Simulation summary

monoclinic V3GaO8 [Cm, No. 8] (-3.6% uniaxial strain parallel to [010]) was studied in r2SCANh, where its magnetic moment equals 0.17 μB per atom. Within DFT (LDA), hexagonal FeGe [P6/mmm] is found to have a magnetic moment of 0.76 μB per atom. When FeGe (P213) is measured, the net moment is 0.5 μB/atom (on a bulk sample).